Simulation summary

[PBE] TiCu (space group P4/mmm), (110) surface, 9.3 Å film: work function = 3.84 eV
[LDA] Ti2Mo3 (space group C2/m), (100) surface, 19.0 Å film: work function = 3.68 eV
[PBEsol] RuAl(001) surface (space group P2_13), film thickness 7.1 Å: calculated band gap = 0.00 eV; vs experimental value: bulk RuAl (Pm-3m): band gap 0 eV (metallic, no gap)
[PBEsol] Ge11AsSi4 (space group Cm), close pair: shortest distance between the two As atoms = 3.889 Å
[HSE06] In2AlN3 (space group Cmc21): calculated widest gap near the Fermi level = 1.546 eV, calculated gap between filled and empty levels = 1.546 eV
[r2SCAN] murashkoite (FeP), neutral Fe vacancy (V_Fe), cell size N_atoms = 32: density of states within about 0.4 eV of the Fermi level = 0.201 states/eV per atom, spin polarisation near the Fermi level = 19.52 %, net spin moment of the cell = 1.578 μB, largest spin moment on one atom = 1.127 μB
[LDA] SnGeSiN4 (space group Cm), neutral Ge vacancy (V_Ge) (6-fold site), vs. pure elements, 28 atoms/cell (remark: doubtful: it includes the strain energy of another functional's geometry): formation energy = 7.12 eV
[PET-OMat-S (machine-learned potential)] TiS2 (space group I-42d): volume = 27.5 Å³ per atom; vs experimental value: TiS2 (C2/m): volume 39.12 Å³/atom (diffraction)